Computed values

| crystal | space group | case | experiment | theory | V/N [Å3/atom] |
|---|---|---|---|---|---|
| GaAlBP₃ | P3m1 | biaxial ε_∥ = +0.75%, (0001) plane | - | PBEsol | 17.5 |
| elemental selenium | C2/m | - | Se (P21/c): volume = 30.28 Å³/atom (diffraction) | vdW-DF2 | 33.3 |
| BaAu₂ZnIn | F222 | - | - | PBEsol | 23.9 |
| Zn₅S₂Se₂Te | Imm2 | - | - | r²SCAN+rVV10 | 22.2 |
| Zn3S2Se | P31m | - | - | PET-OMat-S (machine-learned potential) | 21.3 |
| Sn3SiGe4 | Pmm2 | at 6 GPa | - | PBEsol | 24.5 |
| Li3PSSe3 | Cm | - | - | LDA | 20.8 |
| Nb3Mo5 | Im-3m | - | - | LDA | 15.7 |